Simulation summary

[DFT (r2SCAN)] HgCd2S3 (Imm2): net moment = 0.00 μB/atom
[DFT (PBEsol)] SmCuSb₂ (P4/nmm) (remark: 4f moments left out): net moment = 0.00 μB/atom
[DFT (r2SCAN)] NaSrHfSbO₆ (F-43m): net moment = 0.00 μB/atom
[DFT (r2SCAN)] PrAlGe (I41md) (remark: 4f moments left out): net moment = 0.00 μB/atom; vs experiment: saturation moment per atom 0.8167 μB (along c, 2 K, saturation magnetization)
[rev-vdW-DF2] Th₂OsBr₂ (R-3m): net moment = 0.00 μB/atom
[DFT (r2SCAN)] KSc3Se4 (P63/mmc): net moment = 0.00 μB/atom
[DFT (r2SCAN)] ZrCo₃Si₂ (C2/m): net moment = 0.00 μB/atom
[DFT (r2SCAN)] La₅Pt₂ (C2/c) (remark: the magnetic order is undecided): net moment = 0.07 μB/atom